Q: What does BEEF-vdW give for AuAs [Cmcm, No. 63] (remark: without LO-TO splitting)?
A: The highest zone-center phonon is 158 cm-1.

Q: What does r²SCAN give for SrP2O6 [C2/m, No. 12] (remark: without LO-TO splitting)?
A: The highest zone-center phonon is 1026 cm-1.

Q: What does rev-vdW-DF2 give for SbSeCl [P63mc] (remark: without LO-TO splitting)?
A: The highest zone-center phonon is 232 cm-1.

Q: What does SevenNet-0 (machine-learned potential) give for TiMoPtAl [Pmmm, No. 47] (remark: without LO-TO splitting)?
A: The highest zone-center phonon is 265 cm-1.

Task: estimate the r²SCAN result for LiGe2H3O5 [P1, No. 1] (remark: without LO-TO splitting).
Answer: highest zone-center phonon 3691 cm-1

Q: What does rVV10 give for GeBi2Te4 [R-3m] (at 1.5 GPa) (remark: without LO-TO splitting)?
A: The highest zone-center phonon is 145 cm-1.
Experimentally, GeBi2Te4 (R-3m) at ambient pressure has a highest zone-centre phonon of 159.8 cm⁻¹ (single crystal, 4 K, Raman scattering).

Task: estimate the r²SCAN+D3(BJ) result for LaBrI2 [Cmcm] (+3% biaxial strain in the (010) plane) (remark: without LO-TO splitting).
Answer: highest zone-center phonon 154 cm-1

Q: What does PBEsol give for K2AgIrH6 [P-3m1, No. 164] (remark: without LO-TO splitting)?
A: The highest zone-center phonon is 1975 cm-1.

Task: estimate the LDA result for rock-salt PbSe [Fm-3m] (-2.4% uniaxial strain along [111]) (remark: without LO-TO splitting).
Answer: highest zone-center phonon 66 cm-1
Experimentally, unstrained PbSe (NaCl type, Fm-3m) has a zone-centre TO phonon of 44 cm⁻¹ (77 K).

Task: estimate the r²SCAN+D3(BJ) result for MgCaO2 [R-3m, No. 166] (biaxially strained by -0.8% in the (0001) plane) (remark: without LO-TO splitting).
Answer: highest zone-center phonon 545 cm-1

Task: estimate the r²SCAN result for BaHfSb2O8 [C2/m, No. 12] (with the lattice vectors of BaHfAs2O8) (remark: without LO-TO splitting).
Answer: highest zone-center phonon 879 cm-1

Q: What does PET-MAD-S 1.6 (machine-learned potential) give for Mo2H [I41/amd, No. 141] (remark: without LO-TO splitting)?
A: The highest zone-center phonon is 1084 cm-1.

Q: What does PBEsol give for CdZnO2 [R3m] (remark: without LO-TO splitting)?
A: The highest zone-center phonon is 556 cm-1.

Q: What does r²SCAN give for Ga5Al3Sb4As4 [Amm2, No. 38] (+1.5% [100] uniaxial strain) (remark: without LO-TO splitting)?
A: The highest zone-center phonon is 344 cm-1.

Task: estimate the HISS result for LaNi2Si [R-3m, No. 166] (remark: without LO-TO splitting).
Answer: highest zone-center phonon 357 cm-1

Q: What does PBEsol give for WAlO4 [Cmmm, No. 65] (biaxially strained by +1% in the (001) plane) (remark: without LO-TO splitting)?
A: The highest zone-center phonon is 844 cm-1.

Q: What does r²SCAN+rVV10 give for Sn3O4 [P21/c, No. 14] (-1% [001] uniaxial strain) (remark: without LO-TO splitting)?
A: The highest zone-center phonon is 726 cm-1.
As measured, Sn3O4 (monoclinic, P21/c) has a highest zone-centre phonon of 700 cm⁻¹ (film, 295 K, Raman).

Q: What does HSE06 give for AlB2-type NbB2 [P6/mmm] (+0.8% biaxial strain in the (10-10) plane) (remark: without LO-TO splitting)?
A: The highest zone-center phonon is 831 cm-1.

Q: What does rVV10 give for Sn2S2SeTe [P3m1, No. 156] (-0.5% [1-100] uniaxial strain) (remark: without LO-TO splitting)?
A: The highest zone-center phonon is 284 cm-1.

Task: estimate the HSE06 result for W6AlSi [Pm-3, No. 200] (remark: without LO-TO splitting).
Answer: highest zone-center phonon 364 cm-1

Q: What does HSE06 give for Cs2CoS2F [P-3m1, No. 164] (remark: without LO-TO splitting)?
A: The highest zone-center phonon is 356 cm-1.

Q: What does PBEsol give for CsScCdBr6 [P312] (remark: without LO-TO splitting)?
A: The highest zone-center phonon is 253 cm-1.

Task: estimate the r²SCAN result for SrSnCl6 [Fm-3m, No. 225] (remark: without LO-TO splitting).
Answer: highest zone-center phonon 334 cm-1

Task: estimate the PBEsol result for SrTiO3 [R-3, No. 148] (remark: without LO-TO splitting).
Answer: highest zone-center phonon 689 cm-1
Experimentally, SrTiO3 (cubic perovskite, Pm-3m) has a highest zone-centre phonon of 546.1 cm⁻¹ (single crystal, 300 K, FTIR reflectivity).